DFT results

As measured, Cu2GeS3 (Cc) has a formation enthalpy of -213.7 kJ/mol (298 K, EMF with Cu4RbCl3I2 solid electrolyte).
Q: What does hybrid DFT (HSE06) give for Cu₂GeS₃ (C222₁, no. 20) (ISPIN = 1)?
A: The E_f is -0.43 eV per atom.

Task: estimate the PBE0 result for CsRb2(BH4)3 (Imm2).
Answer: E_f -0.42 eV per atom

Q: What does DFT (r2SCAN) give for ReWTa₂ (Fm-3m, no. 225)?
A: The E_f is -0.32 eV per atom.

Q: What does r2SCAN+rVV10 give for Bi₂PbTe₂ (P-3m1, no. 164)?
A: The E_f is -0.28 eV per atom.

Q: What does r2SCAN+rVV10 give for Au₃AsSe₃ (R3c, no. 161)?
A: The E_f is -0.04 eV per atom.

Q: What does r2SCAN+rVV10 give for SrRa₂Cl₆ (I4/mmm, no. 139)?
A: The E_f is -2.93 eV per atom.

Q: What does DFT (r2SCAN) give for MgBe4S5 (P21)?
A: The E_f is -1.27 eV per atom.

Q: What does DFT (r2SCAN) give for Re₂Hf (Fd-3m, no. 227)?
A: The E_f is -0.39 eV per atom.